Calculated properties

Crystal, Symmetry, Case, Functional, Result, lab value
ordered Rb2.5Li0.5Sb0.5As0.5, No. 160, -, r²SCAN, volume 39.4 Å³ per atom, -
stillwellite-type barium borophosphate, -, -, PBEsol, volume 12.8 Å³ per atom, volume 12.92 Å³/atom (diffraction)
Rh6Al5Ga3, Pm, -, r²SCAN, mean distance from the Rh site to its first shell of neighbours 2.689 Å, -
Ba3 Nb2 O8, No. 166, same cell size and shape as Sr3Nb2O8, HSE06, calculated band gap 6.33 eV, -